DFT results

SrAg2Se2 in R-3m / HSE06 hybrid DFT / theoretical smallest direct gap 0.914 eV / energy relative to the P-3m1 structure 89.56 meV/atom
Bi2S2Te in No. 12 / GLLB-SC / theoretical smallest direct gap 2.348 eV
Ag2ZnPbSe4 in I-4, on the lattice of Ag2ZnPbS4 / HSE06 hybrid DFT / theoretical smallest direct gap 0.430 eV
Sc3In3GaN7 in R3m, +0.5% biaxial strain in the (0001) plane / HSE03 / theoretical smallest direct gap 1.850 eV
MgZnO2 in Cmmm / HSE06 hybrid DFT / theoretical smallest direct gap 3.782 eV; vs observed: MgZnO2 (alloy, P63mc): band gap 4.5 eV (film)
Ag2CdGeS4 in No. 121 / HSE06 hybrid DFT / theoretical smallest direct gap 1.712 eV; vs observed: Ag2CdGeS4 (Pna21): band gap 2.32 eV (UV/vis/NIR diffuse reflectance)
MgIn2S4 in No. 121, same cell size and shape as MgIn2Se4 / HSE06 hybrid DFT / theoretical smallest direct gap 2.457 eV
KNaMgTe2 in No. 119 / HSE06 hybrid DFT / theoretical smallest direct gap 2.637 eV